Computed values

* Cr4MoGe3 (I4/mcm): DFT (PBE) maximum local spin moment 1.820 Bohr magnetons
* nickelous bromide (R-3m), +0.8% (0001) biaxial strain: DFT-LDA maximum local spin moment 1.338 Bohr magnetons [observed: unstrained NiBr2 (R-3m): ordered moment 2 μB (for Ni)]